Computed values

[PBEsol] 3R-calcium disilicide, at 2 gigapascals: electron-phonon resistivity at 300 K = 33.2 uOhm cm [measured: CaSi2 (3-layer polytype, R-3m) at ambient pressure: resistivity 33.2 μΩ cm (polycrystal, 273 K)]
[PBEsol] iridium, at 7.5 gigapascals: electron-phonon resistivity at 300 K = 3.9 uOhm cm [measured: Ir (Fm-3m) at ambient pressure: resistivity 5.3 μΩ cm (298 K, near room temperature)]
[r2SCAN] D022 titanium trialuminide [I4/mmm]: electron-phonon resistivity at 300 K = 9.5 uOhm cm [measured: TiAl3 (I4/mmm): resistivity 20 μΩ cm (film, approximate value)]
[r2SCAN] ε-TiH2 [I4/mmm], +2.25% shear strain between [001] and [110]: electron-phonon resistivity at 300 K = 21.1 uOhm cm [measured: unstrained TiH2 (Fm-3m): resistivity 71 μΩ cm (polycrystal, 298 K, AC impedance at 10 Hz)]
[PBEsol] hcp hafnium [P6_3/mmc], under +3% shear between [0001] and [11-20]: electron-phonon resistivity at 300 K = 31.9 uOhm cm [measured: unstrained Hf (P63/mmc): resistivity 35.5 μΩ cm (293 K)]
[PBEsol] cubic ReO3 [Pm-3m] (remark: doubtful): electron-phonon resistivity at 300 K = 4.9 uOhm cm [measured: resistivity 10 μΩ cm (300 K)]
[PBEsol] cubic In2 Zn1 [Fm-3m] (remark: doubtful): electron-phonon resistivity at 300 K = 8.0 uOhm cm
[PBEsol] hexagonal N2 Ti1 W1 [P-6m2] (remark: doubtful): electron-phonon resistivity at 300 K = 29.6 uOhm cm
[PBEsol] omega-phase titanium, uniaxial [1-100] strain of +1%: electron-phonon resistivity at 300 K = 53.3 uOhm cm [measured: unstrained Ti (phase not stated): resistivity 42 μΩ cm (293 K, pure bulk)]
[PBEsol] Nb2CS MAX phase [P6_3/mmc]: electron-phonon resistivity at 300 K = 27.9 uOhm cm
[r2SCAN] rocksalt tantalum carbide, (001) plane strained biaxially by +1%: electron-phonon resistivity at 300 K = 22.7 uOhm cm [measured: unstrained TaC (fcc, Fm-3m): resistivity 30 μΩ cm (293 K)]
[PBEsol] cubic trinickel silicide [Pm-3m], ε = +1.6% along [111], all other strain components zero (remark: doubtful): electron-phonon resistivity at 300 K = 39.3 uOhm cm [measured: unstrained Ni3Si (Pm-3m): resistivity 93 μΩ cm (293 K)]